Simulation summary

CaMg2Ga2N4 (Cm), on the lattice of CaMg2Al2N4 by GW (G0W0 from r2SCAN) -> calculated lowest direct bandgap 3.270 eV
Mg2CdZn3O6 (P3m1) by HSEsol -> calculated lowest direct bandgap 2.906 eV
ordered In0.8Ga0.2As0.8Sb0.2 (I-4m2) by DFT-HSE06 -> calculated lowest direct bandgap 0.219 eV
CsK3AuCl3 (Pm-3m) by HISS+SOC -> calculated lowest direct bandgap 4.525 eV
Li2PbSe3 (Imm2) by DFT-HSE06 -> calculated lowest direct bandgap 1.419 eV
BaPdS2O6 (C2/c), on the lattice of BaPdSe2O6 by DFT-HSE06 -> calculated lowest direct bandgap 3.171 eV
BaYAgSe3 (Cmcm) by DFT (LDA) -> calculated lowest direct bandgap 1.400 eV
Pb3PtS7Te (R3m), on the lattice of Sn3PtS7Te by DFT-HSE06 -> calculated lowest direct bandgap 0.484 eV
ZrO2 (Pca21) by DFT-HSE06 -> calculated lowest direct bandgap 5.652 eV [measured: ZrO2 (monoclinic, P21/c): smallest direct gap = 5.3 eV (electron energy loss spectroscopy)]
chalcopyrite MgSiAs2 (I-42d) by GW (G0W0 from PBEsol) -> calculated lowest direct bandgap 1.702 eV [measured: optical gap = 1.83 eV (at an unstated temperature)]
gamma-H4NBr, +1.5% uniaxial strain along [100] by mTASK -> calculated lowest direct bandgap 8.265 eV
NaGeO6I (P312) by DFT (LDA) -> calculated lowest direct bandgap 1.863 eV
GeS2 (I-42d), at 2 GPa by evGW@r2SCAN -> calculated lowest direct bandgap 4.389 eV
AgLi2LaP2 (P-3m1), -3% uniaxial strain along [0001] by DFT-HSE06 -> calculated lowest direct bandgap 0.916 eV, strain energy 6.419 meV/atom, uniaxial stress σ (positive in tension) -3.821 GPa
Ag2ZnO4 (I41/a) by DFT-r2SCAN -> calculated lowest direct bandgap 1.107 eV
PbSnO3 (R-3) by HLE17 -> calculated lowest direct bandgap 4.137 eV [measured: PbSnO3 (Fd-3m): band gap = 2.8 eV (powder, UV-vis diffuse reflectance)]